{"formula": "β-silver orthovanadate", "xc": "r2SCAN+rVV10", "volume [Å³/atom]": 14.9, "experimental value": "Ag3VO4 (C2/c): volume = 14.58 Å³/atom (100 K, diffraction)"}
{"formula": "Ca2Y2Mn2O9", "sg": "P321, #150", "xc": "HSE06", "volume [Å³/atom]": 11.8}
{"formula": "Cu3Sc2AlO6", "sg": "P6_3/mcm, #193", "xc": "r²SCAN", "volume [Å³/atom]": 11.8}
{"formula": "SrPbSiO5", "sg": "C2/c, #15", "xc": "r²SCAN", "volume [Å³/atom]": 13.7}
{"formula": "Li5PbGa3F18", "sg": "P321, #150", "xc": "r2SCAN+rVV10", "volume [Å³/atom]": 10.9}
{"formula": "CsRbWMo2Tc3Sb3Se3", "sg": "P2_1/m, #11", "xc": "r2SCAN+rVV10", "volume [Å³/atom]": 26.1}
{"formula": "K14Zn3As6O", "sg": "R-3, #148", "xc": "r2SCAN+rVV10", "volume [Å³/atom]": 33.9}
{"formula": "inverse spinel cobalt gallate", "sg": "Imma, #74", "xc": "HSE06", "volume [Å³/atom]": 10.2}